DFT results

triclinic BiTeO4 in #1, Se atom occupying a Te lattice site (Se_{Te}) (3-fold site), 1 out of 8
functional: DSH
theoretical maximum bandgap in the neighbourhood of the Fermi energy: 4.529 eV
theoretical HOMO-LUMO energy gap ΔEHL: 4.529 eV

trigonal Be2LiNaP2 in #164, neutral antisite Na on the Li sublattice (Na_{Li}), 54-site supercell
functional: HSE
theoretical maximum bandgap in the neighbourhood of the Fermi energy: 2.272 eV
theoretical HOMO-LUMO energy gap ΔEHL: 2.272 eV

cubic AlCuCoTa in #216, Ir atom occupying a Co lattice site (Ir_{Co}), 1 out of 8
functional: HSE
theoretical maximum bandgap in the neighbourhood of the Fermi energy: 0.355 eV
theoretical HOMO-LUMO energy gap ΔEHL: 0.355 eV

monoclinic BaH2Sn2O4 in #11
functional: HSE
theoretical maximum bandgap in the neighbourhood of the Fermi energy: 2.765 eV
theoretical HOMO-LUMO energy gap ΔEHL: 2.765 eV

tetragonal Mg2BaP2 in #139, Si atom occupying a P lattice site (Si_{P}), 1 out of 18
functional: r²SCAN
theoretical maximum bandgap in the neighbourhood of the Fermi energy: 0.336 eV
theoretical HOMO-LUMO energy gap ΔEHL: 0.336 eV

trigonal SnAlBaH in #156, neutral vacant Ba site (Va_{Ba}), 36-site supercell
functional: GGA-PBEsol
remark: doubtful: the moment doesn't fit the electron count, so bands are partly filled on this k-mesh
theoretical maximum bandgap in the neighbourhood of the Fermi energy: 0.651 eV
theoretical HOMO-LUMO energy gap ΔEHL: 0.000 eV

monoclinic BiS2 in #12
functional: TASK
theoretical maximum bandgap in the neighbourhood of the Fermi energy: 1.887 eV
theoretical HOMO-LUMO energy gap ΔEHL: 1.887 eV
experimental value: band gap 1.1 eV (monoclinic high-pressure phase, powder, UV-Vis-NIR spectroscopy)

tetragonal ScSr2SbO6 in #87, neutral antisite Sb on the Sr sublattice (Sb_{Sr}), 30-site supercell
functional: HSE
theoretical maximum bandgap in the neighbourhood of the Fermi energy: 2.409 eV
theoretical HOMO-LUMO energy gap ΔEHL: 1.195 eV
total spin moment ms of the cell: 1 μB
max. atomic spin moment ms: 0.235 μB